PBE0 gives trigonal Cu<sub>2</sub>GaAlO<sub>4</sub> (space group P-3m1, trigonal) a computed E<sub>g</sub> (direct) of 4.057 eV.
CHGNet 0.3.0 (machine-learned potential) gives Pb3SnTe4 (space group C2/m) (+1% biaxial strain in the (001) plane) a total energy per atom referenced to zero strain of 0.499 meV atom⁻¹ and a ⟨σ<sub>∥</sub>⟩ (tension positive) of 0.206 GPa.
r2SCAN meta-GGA predicts that InSbS2 (space group P4/mmm) (remark: doubtful) has a Poisson's ratio (Voigt–Reuss–Hill average) of 0.366, a S-wave velocity of the polycrystalline material of 1.863 km/s and a θ<sub>D</sub> from elastic constants of 218.9 K.
DFT (PBEsol) predicts that orthorhombic Al<sub>4</sub>GaNP<sub>4</sub> (space group Imm2, orthorhombic) (under uniaxial strain of +2% in the [001] direction) has an orientationally averaged effective hole mass (harmonic average) of 0.423 m_e, a total energy per atom referenced to zero strain of 1.877 meV atom⁻¹ and a uniaxial stress (tension positive) of 1.745 GPa.
AM05 gives tetragonal Na<sub>5</sub>PO<sub>4</sub>Te (space group P4/nmm, tetragonal) a computed E<sub>g</sub> (direct) of 2.858 eV.
HSE06 hybrid DFT predicts that monoclinic K<sub>2</sub>ZrTiO<sub>6</sub> (space group Cm, monoclinic) has a length of lattice vector a of 10.64 Å, a lattice constant b of 4.086 Å, a cell length c of 7.049 Å, a crystal density of 3.889 g/cc, a mean distance to the closest neighbouring atom of 1.963 Å and a β (conventional cell) of 119.2 °.
DFT (PBEsol) gives tetragonal TiNb<sub>2</sub>Si<sub>2</sub> (space group P4/mbm, tetragonal) (-2.25% biaxial (001) strain at constant perpendicular cell length) a computed band gap of 0.00 eV.
r2SCAN meta-GGA gives Fe3Cu5 (space group P2/m) (at 16 GPa) (remark: doubtful) a magnetization M of 0.00 μB/atom.
GLLB-SC gives monoclinic PbTiAs<sub>2</sub>O<sub>8</sub> (space group C2/m, monoclinic) (+4.5% biaxial (010) strain at constant perpendicular cell length) a computed band gap of 4.71 eV.
mTASK gives tetragonal Cs<sub>2</sub>FeBrF<sub>6</sub> (space group I4/mmm, tetragonal) (spins antiparallel between neighbouring (001) planes) a highest spin magnetic moment among all atomic sites of 4.379 μB.
PET-OMAD-S (machine-learned potential) predicts that tetragonal Ta<sub>2</sub>Co (space group I4/mcm, tetragonal) (under uniaxial strain of -3% in the [110] direction) has a cell volume per atom of 15.0 Å3/atom. In the lab, unstrained Ta2Co (I4/mcm) shows a volume of 15.49 Å³/atom (diffraction).
MACE-MPA-0 (machine-learned potential) gives tetragonal SrCoCdGa<sub>2</sub> (space group P4/mmm, tetragonal) a formation energy from the elements of -0.28 eV atom⁻¹.
r2SCAN meta-GGA predicts that monoclinic TaNbO<sub>5</sub> (space group Pm, monoclinic) has a computed band gap of 2.16 eV.
HSE06 hybrid DFT gives monoclinic WMnSr2O6 (space group No. 14) (+0.8% isotropic strain within the (100) plane) (remark: not the ground state) a cell volume per atom of 13.0 Å3/atom. In the lab, unstrained WMnSr2O6 (P21/c) shows a volume of 12.92 Å³/atom (diffraction).
r2SCAN meta-GGA predicts that orthorhombic HfZrNi<sub>2</sub>Au (space group Cmmm, orthorhombic) (+2% (001) biaxial strain) (remark: doubtful) has a density of states within about 0.2 eV of the Fermi energy of 0.565 states/eV per atom and a total energy per atom referenced to zero strain of 8.925 meV atom⁻¹.
HSE06 hybrid DFT gives In3Ga3NSb5 (space group Pmm2) (remark: doubtful: it includes the strain energy of another functional's geometry) a formation energy from the elements of 0.20 eV atom⁻¹.
WC gives orthorhombic WGe<sub>2</sub> (space group Pnma, orthorhombic) a density of states within about 0.4 eV of the Fermi energy of 0.138 states/eV per atom.
DFT (PBEsol) predicts that Sb (space group P63/mmc) has a crystal density of 7.749 g/cc, a mean distance to the closest neighbouring atom of 3.260 Å, a length of lattice vector a of 3.403 Å, a cell length c of 5.203 Å and a ⟨d⟩ from the Sb site to its 12 NNs of 3.332 Å. In the lab, it shows a = 3.33, c = 5.23 Å (diffraction). In the lab, Sb (alpha (grey), rhombohedral, R-3m) shows a density of 6.68 g/cm³ (298 K).
PBEsol+DMFT predicts that orthorhombic CoPt<sub>6</sub>Fe<sub>5</sub> (space group Cmmm, orthorhombic) (under an applied pressure of 7.5 GPa) has a highest long-lived on-site d-electron moment in the paramagnetic (PM) phase of 2.518 μB and a largest unscreened (instantaneous) d-shell local moment of 2.772 μB.
MACE-MPA-0 (machine-learned potential) gives rhombohedral Ga<sub>4</sub>Al<sub>2</sub>N<sub>3</sub>AsP<sub>2</sub> (space group R3, rhombohedral) (+0.8% (0001) biaxial strain) a total energy per atom referenced to zero strain of 0.926 meV atom⁻¹ and a ⟨σ<sub>∥</sub>⟩ (tension positive) of 1.183 GPa.
GAM gives monoclinic Y<sub>5</sub>Te<sub>7</sub> (space group C2/m, monoclinic) a density of states within about 0.4 eV of the Fermi energy of 0.310 states/eV per atom.
HSE06 hybrid DFT gives trigonal InSnCrCl<sub>6</sub> (space group P3, trigonal) a magnetization M of 0.33 μB/atom.
BEEF-vdW predicts that orthorhombic In<sub>2</sub>ZnN (space group Cmcm, orthorhombic) has a computed band gap of 0.00 eV.
Stillinger-Weber (force field) predicts that Zn8SeTe7 (space group Pmm2) (remark: without LO-TO splitting) has a highest optical phonon frequency at Γ of 301 cm-1.
HSE12 predicts that orthorhombic MnFe<sub>8</sub>Co<sub>2</sub>Ni (space group Pmm2, orthorhombic) (same cell size and shape as MnFe<sub>8</sub>Pt<sub>2</sub>Ni) has a density of states within about 0.4 eV of the Fermi energy of 0.284 states/eV per atom, a spin polarisation in the vicinity of the Fermi level of -41.03 % and a highest spin magnetic moment among all atomic sites of 3.822 μB.
TASK gives monoclinic Ga<sub>2</sub>Al<sub>2</sub>NP<sub>3</sub> (space group Cm, monoclinic) (+2% (100) biaxial strain) an orientationally averaged effective hole mass (harmonic average) of 0.305 m_e.
BEEF-vdW predicts that cubic NaPbRhH<sub>6</sub> (space group F-43m, cubic) has a lowest zone-center optical phonon frequency (negative if imaginary) of 64.83 cm-1.
PET-OMat-S (machine-learned potential) predicts that orthorhombic Ag<sub>2</sub>CdGeSeTe<sub>3</sub> (space group Ama2, orthorhombic) has a Hill-averaged shear modulus G<sub>H</sub> of 13.46 GPa, a Hill-averaged Young's modulus of 36.19 GPa, a maximum phonon frequency at Γ (simulation cell) of 222.6 cm-1, a configurational energy relative to the ordered Cm structure containing 50% unlike pairs of 3.494 meV atom⁻¹, a Poisson's ratio (Voigt–Reuss–Hill average) of 0.344 and an aggregate compressional wave velocity V<sub>P</sub> of 3.169 km/s.
r2SCAN meta-GGA predicts that tetragonal Zr<sub>4</sub>FeCu<sub>3</sub> (space group P4/mmm, tetragonal) has a length of lattice vector a of 3.250 Å, a cell length c of 12.98 Å, a crystal density of 7.402 g/cc and a mean distance to the closest neighbouring atom of 2.803 Å.
SevenNet-0 (machine-learned potential) predicts that orthorhombic K<sub>2</sub>TlAs (space group Amm2, orthorhombic) has a bulk modulus B<sub>0</sub> of 15 GPa.
PBEsol+D3 predicts that orthorhombic C<sub>3</sub>H<sub>20</sub>N<sub>4</sub>O<sub>10</sub> (space group Fmm2, orthorhombic) has an orientationally averaged effective hole mass (harmonic average) of 5.023 m_e.
DFT (PBEsol) gives MgPb4S3Se2 (space group R3m) a CBM effective mass of 0.81 m_e.